Task: estimate the GGA-PBEsol result for wurtzite InAs (space group P63mc) (+2% uniaxial strain along [0001]).
Answer: volume 28.4 Å³ per atom
Experiment gives unstrained InAs (F-43m) a volume of 27.79 Å³/atom (diffraction).

Task: estimate the PET-OMat-S (machine-learned potential) result for Fe10CoPd (space group C2/m) (+2% uniaxial strain along [010]).
Answer: volume 12.1 Å³ per atom